Measurements on Fe2CoGe (F-43m) find a saturation moment per atom of 1.25 μB (polycrystal, 5 K, SQUID magnetometry at 5 T). HSE06 gives Fe2CoGe in P4/mmm a net moment of 2.01 μB per atom. PBEsol+DMFT gives PbMnBr2I2 in C2/m (with the lattice vectors of PbCdBr2I2) a largest lasting moment of a d shell in the paramagnet of 4.879 μB and a largest instantaneous moment of a d shell of 4.891 μB. HISS predicts that HfSnSe2Te2 in P-3m1 has a calculated band gap of 0.00 eV. PET-OMAD-S (machine-learned potential) predicts that NaIn2SbTe2 in I-4m2 has a shear modulus (Hill average) of 6.64 GPa, a Young's modulus (Hill average) of 18.40 GPa, an elastic constant C11 of 47.04 GPa, an elastic constant C12 of 11.85 GPa, an elastic constant C13 of 21.73 GPa and an elastic constant C33 of 38.89 GPa. v2-sregTM predicts that Cd4SbAsCl2 in I-4 (remark: doubtful) has a hole mass (harmonic mean over directions) of 1.459 m_e. optB88-vdW gives VAl in Cmmm a volume of 14.2 Å³ per atom. r2SCAN gives InAl4N5 in Imm2 (-3% biaxial strain in the (001) plane) a lowest optical phonon at the zone centre (negative if imaginary) of 113.0 cm⁻¹, a mean lattice thermal conductivity at 300 K of 95.55 W/(m K) and a mean lattice thermal conductivity at 300 K with a single isotope of each element of 95.95 W/(m K). HSE06 predicts that AlGa3O4 in C2 (remark: doubtful: it includes the strain energy of another functional's geometry) has an energy of mixing from GaO and AlO in the Immm structure of -26.55 meV/atom. PBEsol predicts that Al2GeO5 in Cmcm has a hole mass (harmonic mean over directions) of 2.250 m_e, a shear modulus (Hill average) of 102.5 GPa, a Young's modulus (Hill average) of 263.0 GPa, a Poisson's ratio (Hill average) of 0.284 and a longitudinal speed of sound in a polycrystal of 8.876 km/s. r²SCAN+D3(BJ) gives Rb2MgI3Cl in Immm a static permittivity of 8.3. PET-MAD-S 1.6 (machine-learned potential) gives Cu3TaSe2Te2 in Cmm2 a volume of 24.7 Å³ per atom. r2SCAN predicts that monoclinic NiP2 (ε_biax = -1.5% in the (010) plane) (remark: without LO-TO splitting) has a top optical phonon of 483 cm⁻¹. PBEsol predicts that RhNiP in P-62m has a volume of 11.7 Å³ per atom. Experimentally, MgSiN2 (Pna21) has a smallest direct gap of 6.35 eV (film, optical transmittance). HSE06 predicts that MgSiN2 in P3m1 (with the lattice vectors of MgGeN2) has a calculated smallest direct gap of 2.349 eV. HSE06 gives Co4Si in I4/m a density of states within about 0.4 eV of the Fermi level of 0.234 states/eV per atom, a spin polarisation near the Fermi level of 2.57 % and a largest spin moment on one atom of 1.842 μB. In the lab, unstrained Cu2HgSnSe4 (stannite, I-42m) shows a band gap of 0.17 eV (300 K, direct). HSE06 predicts that stannite Cu2HgSnSe4 in I-42m ([110] axis strained uniaxially by +1.5%) has a calculated smallest direct gap of 0.279 eV. SevenNet-0 (machine-learned potential) gives SrMgPt2Al in I-4m2 an elastic constant C44 of 25.31 GPa, a Poisson's ratio (Hill average) of 0.387, a longitudinal speed of sound in a polycrystal of 3.701 km/s, a transverse speed of sound in a polycrystal of 1.591 km/s and an elastic Debye temperature of 193.8 K. HSE06 predicts that MoSeTe in R3m has a calculated band gap of 1.08 eV. PET-OMAD-S (machine-learned potential) gives CaBePH in P3m1 a bulk modulus of 70 GPa. PET-MAD-S 1.6 (machine-learned potential) predicts that Hf2Ta3VC4 in C2 has a shear modulus (Hill average) of 131.4 GPa, a Young's modulus (Hill average) of 325.4 GPa, a highest zone-centre vibration of the computed cell of 721.2 cm⁻¹, an energy of mixing from HfV2C2 and HfTa2C2 in the Immm structure of 17.13 meV/atom, a Poisson's ratio (Hill average) of 0.238 and a longitudinal speed of sound in a polycrystal of 5.518 km/s. PBEsol gives InAl3As2Sb2 in R3m (with the lattice vectors of InAl3P2Sb2) a lowest optical phonon at the zone centre (negative if imaginary) of 33.04 cm⁻¹. r2SCAN gives Cu3SbTeS3 in R3m a density of states within about 0.4 eV of the Fermi level of 0.402 states/eV per atom, a highest zone-centre vibration of the computed cell of 277.8 cm⁻¹ and an energy of mixing from Cu3SbS4 and Cu3SbTe4 in the P-43m structure of 37.88 meV/atom. r²SCAN+rVV10 gives ZrPt2S2Se4 in C2/m a density of 7.212 g/cm³, a mean distance to the nearest neighbour of 2.480 Å, a lattice constant a of 13.90 Å, a lattice constant b of 3.679 Å, a lattice constant c of 8.049 Å and a β of the conventional cell of 105.5 °. r2SCAN predicts that TiGeSi2O8 in Immm (+0.8% biaxial strain in the (001) plane) has a lowest optical phonon at the zone centre (negative if imaginary) of 130.3 cm⁻¹, a mean electronic relative permittivity of 4.410 and a long-wavelength refractive index (mean over directions) of 2.100.